Simulation summary

Q: What does GW (G0W0@PBE) give for Mg₂STe (P3m1)?
A: The computed band gap is 2.69 eV.

Q: What does HSEsol give for KCu3VS4 (P-43m)?
A: The computed band gap is 0.00 eV.

Q: What does revTPSS give for NiFeMn (I4mm) (+1.5% biaxial strain in the (001) plane) (remark: doubtful)?
A: The computed band gap is 0.00 eV.

In the lab, Al2GaN3 (alloy, P63mc) shows a band gap of 4.87 eV (film, optical transmittance and reflectance).
Q: What does GW (G0W0@PBEsol) give for Al₂GaN₃ (P-3m1) (+3.6% biaxial strain in the (10-10) plane, other dimensions held)?
A: The computed band gap is 3.34 eV.

Task: estimate the HSEsol result for KBiHf2O6 (Fm-3m).
Answer: computed band gap 2.01 eV

Experiment gives ZnTe (F-43m) a band gap of 2.25 eV (zinc blende).
Task: estimate the PBE0@PBE result for ZnTe (F-43m).
Answer: computed band gap 2.97 eV

Q: What does r2SCAN+D3(BJ) give for Ga₄Te₂SeS (P3m1) (-1.2% biaxial strain in the (0001) plane)?
A: The computed band gap is 0.61 eV.

In the lab, GaN (F-43m) shows a band gap of 3.3 eV (cubic).
Q: What does PBE give for zinc-blende GaN?
A: The computed band gap is 1.93 eV.

Measurements on BaZr0.5Sn0.5O3 (alloy, Pm-3m) at ambient pressure find a band gap of 4.2 eV (UV-vis diffuse reflectance at room temperature).
Q: What does PBE give for SnZrBa₂O₆ (P4/mmm) (at 8 GPa)?
A: The computed band gap is 3.14 eV.

Q: What does PBEsol give for InGaAl2S6 (P-3m1)?
A: The computed band gap is 0.88 eV.

Q: What does PBEsol give for SrHfNi4Si4 (C2/m) (+3% biaxial strain in the (010) plane)?
A: The computed band gap is 0.00 eV.

Task: estimate the rev-vdW-DF2 result for HfCl3 (C2/m).
Answer: computed band gap 0.00 eV

In experiments on ZnSe (zincblende, F-43m), the band gap is 2.7 eV (298 K).
Task: estimate the PBE0@PBE result for ZnSe (P3m1).
Answer: computed band gap 3.03 eV

When ZrS2 (1T, P-3m1) is measured, the band gap is 1.7 eV.
Task: estimate the rev-vdW-DF2 result for ZrS₂ (P6₃mc).
Answer: computed band gap 0.86 eV

Task: estimate the revTPSS result for NiCoFe (Imm2).
Answer: computed band gap 0.00 eV

Q: What does PBEsol give for AuInS₃ (C2/c) (-2.4% biaxial strain in the (100) plane)?
A: The computed band gap is 0.47 eV.